First-principles data

With PBEsol, we obtain for IrNi$_{5}$ (space group P$\bar{6}$2m) (P = 16 GPa) a lattice constant a of 4.252 Å, a lattice constant c of 4.029 Å, a density of 12.79 g/cm³, a mean distance to the nearest neighbour of 2.446 Å, a shortest distance from Ni to its first shell of neighbours of 2.438 Å and a longest distance from Ni to its first shell of neighbours of 2.489 Å. Calculations on LaCrSi (space group P4/nmm) with MACE-MPA-0 (machine-learned potential) (remark: without LO-TO splitting) yield a highest zone-center phonon of 299 cm⁻¹. With r2SCAN, we obtain for Cd$_{4}$S$_{3}$Se (space group Pmc2$_{1}$) an energy relative to the Pmn21 order of 0.262 meV/atom. Calculations on TaZrAl$_{4}$ (space group F$\bar{4}$3m) (constrained to the HfZrAl$_{4}$ lattice) with HSE06 yield a theoretical band gap of 0.00 eV. Calculations on Ag$_{2}$Cu$_{4}$Pt (space group Imm2) with EAM (force field) yield a lowest optical phonon at the zone centre (negative if imaginary) of 43.99 cm⁻¹. With HSE06, we obtain for ZrW$_{2}$Se$_{4}$Te$_{2}$ (space group P3m1) (remark: doubtful: it includes the strain energy of another functional's geometry) a formation energy of -0.59 eV per atom. With LDA (VWN), we obtain for Li4Zn3 (space group P6/mmm) (remark: doubtful: it includes the strain energy of another functional's geometry) an energy relative to the I4/mmm structure of -47.07 meV/atom. Calculations on IrCo3Ni (space group Imm2) (+1% biaxial strain in the (010) plane) with HSE06 yield a theoretical band gap of 0.00 eV. Calculations on BaPbHgO$_{2}$I$_{2}$ (space group Cm) with HLE17 yield a hole mass (harmonic mean over directions) of 1.734 m_e. With PET-OMAD-S (machine-learned potential), we obtain for RbCuCaS$_{2}$ (space group Cmme) a lowest optical phonon at the zone centre (negative if imaginary) of -47.28 cm⁻¹. Calculations on Hf$_{6}$SnBi$_{2}$ (space group P$\bar{6}$2m) (P$\bar{6}$2m atomic arrangement with 50% mixed pairs) with PBEsol yield a density of states within about 0.4 eV of the Fermi level of 0.590 states/eV per atom. With HSE06, we obtain for Ba2SrCu3As3 (space group R32) (-0.5% uniaxial strain along [11-20]) (remark: doubtful) a theoretical smallest direct gap of 0.589 eV. Calculations on NbAs (space group I4$_{1}$md) (uniaxially strained by -2.25% along [110], zero transverse strain) with HSEsol yield a theoretical band gap of 0.00 eV. Experiment gives unstrained NbAs (I41md) a band gap of 0 eV (metallic, no gap). With PET-OMat-S (machine-learned potential), we obtain for Hf$_{2}$FeCo$_{3}$ (space group P6$_{3}$/mmc) a lowest optical phonon at the zone centre (negative if imaginary) of 63.20 cm⁻¹. Calculations on MgBeCd$_{2}$Te$_{4}$ (space group P3m1) with PBEsol yield an elastic Debye temperature of 180.3 K. With MACE-MPA-0 (machine-learned potential), we obtain for CoCu4Al5 (space group C2/m) a lowest optical phonon at the zone centre (negative if imaginary) of 89.04 cm⁻¹. With LDA, we obtain for RbKNaBi (space group P6$_{3}$mc) (remark: without LO-TO splitting) a highest zone-center phonon of 147 cm⁻¹. Calculations on Ga$_{4}$AlN$_{2}$As$_{3}$ (space group R3m) with PBEsol yield a volume of 17.6 Å³ per atom. With r2SCAN, we obtain for elpasolite Cs2KAlF6 (space group Fm-3m) a density of 4.257 g/cm³, a mean distance to the nearest neighbour of 2.170 Å, a lattice constant a of 8.861 Å and a mean distance from the Al site to its 6 nearest neighbours of 1.826 Å. Calculations on Cu2TiSeTe2 (space group Cmc21) with r2SCAN yield a formation energy of -0.48 eV per atom. With MS-B86bl, we obtain for Ba$_{2}$CoPO$_{6}$ (space group Fm$\bar{3}$m) a volume of 12.0 Å³ per atom. With r2SCAN, we obtain for CuMn2NbO6 (space group R3) (remark: doubtful: two programs disagree under PBEsol) a hole mass (harmonic mean over directions) of 3.273 m_e. With N12, we obtain for Au$_{3}$InSb$_{2}$ (space group Cmcm) a volume of 23.0 Å³ per atom. With HSE06, we obtain for ZrPtNi$_{3}$Pd (space group Cm) (Cm atomic arrangement with 42% mixed pairs) a density of states within about 0.4 eV of the Fermi level of 0.533 states/eV per atom.